carbon diselenide in Cmce | HSE06+BSE | EB of the lowest-lying direct exciton: 1.344 eV
SnSrTeO6 in P312 | G0W0+BSE | EB of the lowest-lying direct exciton: 1.022 eV | real part of the complex refractive index at 589 nm with excitonic effects: 1.848
GeBr3 in R-3 | HSE06+BSE | EB of the lowest-lying direct exciton: 1.543 eV | lowest bright exciton energy: 2.584 eV
NO2 in P-1 | HSE06+BSE | EB of the lowest-lying direct exciton: 3.952 eV
HfAsO4F in C2/m | HSE06+BSE | EB of the lowest-lying direct exciton: 1.609 eV | lowest bright exciton energy: 5.154 eV | real part of the complex refractive index at 589 nm with excitonic effects: 1.871
Li5SbO5 in C2/m, lattice fixed to that of Li5BiO5 | HSE06+BSE | EB of the lowest-lying direct exciton: 1.114 eV | real part of the complex refractive index at 589 nm with excitonic effects: 1.887
CIN in Pmmn | HSE06+BSE | EB of the lowest-lying direct exciton: 2.011 eV | real part of the complex refractive index at 589 nm with excitonic effects: 1.907
La2AsPO8 in I-4, +2% axial strain along [100] at fixed cross-section | HSE06+BSE (remark: doubtful) | EB of the lowest-lying direct exciton: 1.023 eV | lowest bright exciton energy: 5.465 eV | real part of the complex refractive index at 589 nm with excitonic effects: 1.928
KSeO4 in P-1, uniaxial strain ∥ [100]: +1.5% | HSE06+BSE | EB of the lowest-lying direct exciton: 3.539 eV | lowest bright exciton energy: 4.264 eV
Ba3SeO6 in R-3 | HSE06+BSE | EB of the lowest-lying direct exciton: 1.105 eV | real part of the complex refractive index at 589 nm with excitonic effects: 2.023
Na3CrH6 in C2/m, -1.5% biaxial strain in the (001) plane | HSE06+BSE | EB of the lowest-lying direct exciton: 2.688 eV | lowest bright exciton energy: 3.803 eV | onset of the high-absorption region (α ≥ 10/μm): 3.679 eV
UBi2O6 in P-3m1 | HSE06+BSE (remark: doubtful) | EB of the lowest-lying direct exciton: 0.304 eV | real part of the complex refractive index at 589 nm with excitonic effects: 2.760
CCl3F3Ge in C2/m | HSE06+BSE | EB of the lowest-lying direct exciton: 2.660 eV | lowest bright exciton energy: 4.064 eV | real part of the complex refractive index at 589 nm with excitonic effects: 1.679
Ba3Ga3Si2SbO14 in P321 | G0W0+BSE | EB of the lowest-lying direct exciton: 1.005 eV | lowest bright exciton energy: 5.163 eV | optical reflectivity at a wavelength of 589 nm: 7.934 % | n at 589 nm: 1.784
Ba2LaTaO6 in R-3 | HSE06+BSE (remark: doubtful) | EB of the lowest-lying direct exciton: 0.670 eV | lowest bright exciton energy: 4.792 eV | real part of the complex refractive index at 589 nm with excitonic effects: 2.193
tetragonal urea (CH4N2O), under 1 GPa | HSE06+BSE | EB of the lowest-lying direct exciton: 2.320 eV | lowest bright exciton energy: 5.565 eV | real part of the complex refractive index at 589 nm with excitonic effects: 1.678; vs experiment: CH4N2O (P-421m) at ambient pressure: refractive index = 1.484 (at 589 nm, in the basal plane, mineralogical optical data)
KCsI2O6 in Pm, ε_biax = +0.75% in the (001) plane | HSE06+BSE | EB of the lowest-lying direct exciton: 0.795 eV | lowest bright exciton energy: 3.496 eV | real part of the complex refractive index at 589 nm with excitonic effects: 1.926
BiPO4 in I41/amd | HSE06+BSE | EB of the lowest-lying direct exciton: 0.641 eV | lowest bright exciton energy: 5.452 eV | onset of the high-absorption region (α ≥ 10/μm): 5.223 eV | optical reflectivity at a wavelength of 589 nm: 12.99 % | n at 589 nm: 2.127
germanium(IV) fluoride in I-43m | HSE06+BSE | EB of the lowest-lying direct exciton: 3.831 eV | lowest bright exciton energy: 5.373 eV | onset of the high-absorption region (α ≥ 10/μm): 5.168 eV | optical reflectivity at a wavelength of 589 nm: 3.119 % | n at 589 nm: 1.429
calcium titanium tin oxide Ca2Ti2SnO8 in C2/m, uniaxial strain ∥ [001]: +3% | HSE06+BSE | EB of the lowest-lying direct exciton: 1.053 eV | lowest bright exciton energy: 3.823 eV | real part of the complex refractive index at 589 nm with excitonic effects: 2.155
magnesium hexafluorostannate in Fm-3m | HSE06+BSE | EB of the lowest-lying direct exciton: 2.610 eV | lowest bright exciton energy: 5.606 eV | real part of the complex refractive index at 589 nm with excitonic effects: 1.427
RbAuS2O8 in P-1 | G0W0+BSE | EB of the lowest-lying direct exciton: 2.616 eV | lowest bright exciton energy: 4.665 eV | real part of the complex refractive index at 589 nm with excitonic effects: 1.726
HP1-SiS2 in P21/c | HSE06+BSE | EB of the lowest-lying direct exciton: 0.685 eV | real part of the complex refractive index at 589 nm with excitonic effects: 2.318
Mg3MnO4 in Cmmm | HSE06+BSE (remark: not the ground state) | EB of the lowest-lying direct exciton: 0.488 eV | real part of the complex refractive index at 589 nm with excitonic effects: 1.804